vdW-DF2 run on Ag2ZnSc in No. 99, lattice parameters set to ScAuAg2 values finished: electronic DOS in a window of about ±0.2 eV centered on the Fermi energy = 0.764 states/eV per atom, average v_F = 3.066 10⁵ m/s
rMS-RPBEl run on MnBa2O3 in No. 71 finished: electronic DOS in a window of about ±0.2 eV centered on the Fermi energy = 0.130 states/eV per atom, spin polarization P close to the Fermi level = 11.63 %, highest spin moment of any atom = 3.297 μ_B
r²SCAN+rVV10 run on Mo3S4Se2 in No. 8 finished: electronic DOS in a window of about ±0.2 eV centered on the Fermi energy = 0.390 states/eV per atom
HSE06 run on AlPt2Ti3 in No. 123 finished: electronic DOS in a window of about ±0.2 eV centered on the Fermi energy = 0.761 states/eV per atom, polycrystalline shear modulus in the Voigt-Reuss-Hill approximation = 72.88 GPa, Young's modulus E in the Hill approximation = 192.0 GPa, C11 = 237.7 GPa, C12 = 172.2 GPa, C13 = 119.5 GPa
r²SCAN+SOC run on rock-salt TaC in Fm-3m, +4.5% uniaxial strain along [110] finished: electronic DOS in a window of about ±0.2 eV centered on the Fermi energy = 0.309 states/eV per atom, average v_F = 9.592 10⁵ m/s, direction-averaged ω_p = 8.257 eV, ρ_0λ averaged over transport directions = 7.108 10⁻¹⁶ Ω m², uniaxial stress σ (positive in tension) = 20.39 GPa [experimental value: unstrained TaC (Fm-3m): plasma energy 7.9 eV (fit to optical phase data)]
SCAN+rVV10 run on SnCuHf in No. 186, -2% uniaxial deformation along [1-100] finished: electronic DOS in a window of about ±0.2 eV centered on the Fermi energy = 0.361 states/eV per atom
LDA run on FeB-type hafnium monosilicide in No. 62 finished: electronic DOS in a window of about ±0.2 eV centered on the Fermi energy = 0.222 states/eV per atom
PBEsol run on ZnCuSrBa in No. 160 finished: electronic DOS in a window of about ±0.2 eV centered on the Fermi energy = 0.815 states/eV per atom, polycrystalline shear modulus in the Voigt-Reuss-Hill approximation = 8.28 GPa, Young's modulus E in the Hill approximation = 21.74 GPa, C11 = 42.75 GPa, C12 = 22.61 GPa, C13 = 8.72 GPa
HSE06 run on GaGeSb in No. 164 finished: electronic DOS in a window of about ±0.2 eV centered on the Fermi energy = 0.044 states/eV per atom, polycrystalline shear modulus in the Voigt-Reuss-Hill approximation = 37.12 GPa, Young's modulus E in the Hill approximation = 91.20 GPa, C11 = 107.0 GPa, C12 = 31.13 GPa, C13 = 26.02 GPa
LDA run on TaSiAs in No. 129 finished: electronic DOS in a window of about ±0.2 eV centered on the Fermi energy = 0.228 states/eV per atom
r2SCAN run on Al2SbAs in P4/mmm, -1.2% uniaxial strain along [110] finished: electronic DOS in a window of about ±0.2 eV centered on the Fermi energy = 0.495 states/eV per atom, ΔE vs. the undeformed cell = 1.158 meV/atom, uniaxial stress σ (positive in tension) = -1.471 GPa
r2SCAN run on MoTa2 in No. 129 finished: electronic DOS in a window of about ±0.2 eV centered on the Fermi energy = 0.838 states/eV per atom
HSE06 run on CuAu2 in No. 129 finished: electronic DOS in a window of about ±0.2 eV centered on the Fermi energy = 0.238 states/eV per atom
r2SCAN run on Au2GeSe2Te in No. 44 finished: electronic DOS in a window of about ±0.2 eV centered on the Fermi energy = 0.156 states/eV per atom
OFR2 run on Cu3La2Ge in No. 25 finished: electronic DOS in a window of about ±0.2 eV centered on the Fermi energy = 0.583 states/eV per atom
HSE06 run on HgSnS2 in R-3m finished: electronic DOS in a window of about ±0.2 eV centered on the Fermi energy = 0.076 states/eV per atom
r²SCAN-L run on Ag2LaGeSi in No. 107, +2.4% (001) biaxial strain, out-of-plane dimension fixed finished: electronic DOS in a window of about ±0.2 eV centered on the Fermi energy = 0.283 states/eV per atom, ΔE vs. the undeformed cell = 12.31 meV/atom, average in-plane stress (tensile positive) = 4.082 GPa
r²SCAN+SOC run on GaIrSr2N in No. 123 finished: electronic DOS in a window of about ±0.2 eV centered on the Fermi energy = 0.564 states/eV per atom
rMS-RPBEl run on hexagonal zirconium ruthenium phosphide (remark: doubtful: the average over energy may be far from the value at the Fermi level itself, and can even change the other way) finished: electronic DOS in a window of about ±0.2 eV centered on the Fermi energy = 0.621 states/eV per atom
PBEsol run on MoSc2Si5 in No. 107 finished: electronic DOS in a window of about ±0.2 eV centered on the Fermi energy = 0.526 states/eV per atom
WC run on TaSc2Ru3 in P4/mmm, on the lattice of TaTi2Ru3 finished: electronic DOS in a window of about ±0.2 eV centered on the Fermi energy = 0.289 states/eV per atom
r2SCAN run on ZnHf4InC2 in P-6m2, on the lattice of MgHf4InC2 finished: electronic DOS in a window of about ±0.2 eV centered on the Fermi energy = 0.405 states/eV per atom
LDA (VWN) run on TaW2Ti2 in I4/mmm, on the lattice of TaW2Mo2 finished: electronic DOS in a window of about ±0.2 eV centered on the Fermi energy = 1.304 states/eV per atom
HSE06 run on InMgF6 in No. 225 finished: electronic DOS in a window of about ±0.2 eV centered on the Fermi energy = 0.986 states/eV per atom, polycrystalline shear modulus in the Voigt-Reuss-Hill approximation = 20.11 GPa, Young's modulus E in the Hill approximation = 55.10 GPa, C11 = 156.5 GPa, C12 = 27.80 GPa, C44 = 6.71 GPa
PBEsol run on W4TaTi in No. 65 finished: electronic DOS in a window of about ±0.2 eV centered on the Fermi energy = 0.656 states/eV per atom, polycrystalline shear modulus in the Voigt-Reuss-Hill approximation = 104.8 GPa, Young's modulus E in the Hill approximation = 276.7 GPa, Poisson's ratio from the Hill-averaged bulk and shear moduli = 0.321, polycrystalline longitudinal sound velocity = 4.865 km s⁻¹, S-wave velocity of the polycrystalline material = 2.500 km s⁻¹
HSE06 run on In7Pb2 in P-31m (remark: doubtful) finished: electronic DOS in a window of about ±0.2 eV centered on the Fermi energy = 0.426 states/eV per atom
TM run on YRu2SiP in I4mm, on the lattice of YFe2SiP finished: electronic DOS in a window of about ±0.2 eV centered on the Fermi energy = 0.415 states/eV per atom
PBEsol run on Ag4PdCa in No. 216 finished: electronic DOS in a window of about ±0.2 eV centered on the Fermi energy = 0.260 states/eV per atom, polycrystalline shear modulus in the Voigt-Reuss-Hill approximation = 35.72 GPa, Young's modulus E in the Hill approximation = 95.25 GPa, C11 = 131.9 GPa, C12 = 76.75 GPa, C44 = 42.47 GPa
r²SCAN+SOC run on Al3Ir5 in No. 65, lattice parameters set to Pt5Al3 values finished: electronic DOS in a window of about ±0.2 eV centered on the Fermi energy = 0.798 states/eV per atom
PBEsol run on GaSrN in No. 129, -2% uniaxial deformation along [100] finished: electronic DOS in a window of about ±0.2 eV centered on the Fermi energy = 0.176 states/eV per atom, ΔE vs. the undeformed cell = 2.045 meV/atom, uniaxial stress σ (positive in tension) = -1.850 GPa
HSE06 run on AgPdZr4 in No. 65 finished: electronic DOS in a window of about ±0.2 eV centered on the Fermi energy = 0.337 states/eV per atom
LDA (VWN) run on MgIr3V2 in No. 123, lattice parameters set to V2Ir3Al values finished: electronic DOS in a window of about ±0.2 eV centered on the Fermi energy = 0.921 states/eV per atom